NbLiO2 (P6_3/mmc, No. 194)
functional: DFT-PBEsol
remark: without LO-TO splitting
highest phonon wavenumber at q = 0 (without LO–TO splitting): 704 1/cm

1T-HfS2 (P-3m1, No. 164), +1.12% shear deformation between [1-100] and [11-20]
functional: DFT (LDA)
remark: without LO-TO splitting
highest phonon wavenumber at q = 0 (without LO–TO splitting): 336 1/cm
observed: unstrained HfS2 (P-3m1): highest zone-centre phonon 336 cm⁻¹ (single crystal, Raman scattering)

NaInSe2 (R-3m), +2.4% uniaxial strain along [1-100], other dimensions held
functional: PET-OMat-S+D3(BJ) (machine-learned potential)
remark: without LO-TO splitting
highest phonon wavenumber at q = 0 (without LO–TO splitting): 199 1/cm

zincblende GaSb, -2.4% strain applied along the [001] axis
functional: DFT (LDA)
remark: without LO-TO splitting
highest phonon wavenumber at q = 0 (without LO–TO splitting): 230 1/cm
observed: unstrained GaSb (zinc blende, F-43m): highest zone-centre phonon 225.6 cm⁻¹ (Raman scattering)

AlIn2BSb4 (Cm, No. 8)
functional: PET-OMAD-S (machine-learned potential)
remark: without LO-TO splitting
highest phonon wavenumber at q = 0 (without LO–TO splitting): 473 1/cm

Al6N5As (P3m1, No. 156)
functional: SevenNet-0 (machine-learned potential)
remark: doubtful: it relaxed to a cell whose proportions differ from the given one's by over 8%; without LO-TO splitting
highest phonon wavenumber at q = 0 (without LO–TO splitting): 746 1/cm

GaRe4Y2GeC2 (Amm2, No. 38)
functional: PET-OMat-S (machine-learned potential)
remark: without LO-TO splitting
highest phonon wavenumber at q = 0 (without LO–TO splitting): 858 1/cm

GaCu2ScO4 (P-3m1, No. 164), +1.5% isotropic strain within the (0001) plane
functional: MACE-MPA-0 (machine-learned potential)
remark: without LO-TO splitting
highest phonon wavenumber at q = 0 (without LO–TO splitting): 677 1/cm